First-principles data

r²SCAN gives Zn substituting for Ga (10-fold site) in YRuGa3 (Pm-3m) (1 in 18) a D(E) averaged from about 0.4 eV below to about 0.4 eV above EF of 0.414 states/eV per atom.
r²SCAN+SOC predicts that the neutral phosphorus vacancy (V_{P}) in Al₂PAs (C2/m) (32-atom cell, chemical potentials of the pure elements) (remark: doubtful: it includes the strain energy of another functional's geometry) has a defect formation enthalpy ΔHf of 2.00 eV.
optB88-vdW predicts that MgCd3Ti4N8 (P1) has a calculated bandgap energy of 2.29 eV.
GGA-PBEsol gives Li2O (Fm-3m) a V/N of 8.0 A^3/atom. As measured, it has a volume of 8.22 Å³/atom (diffraction).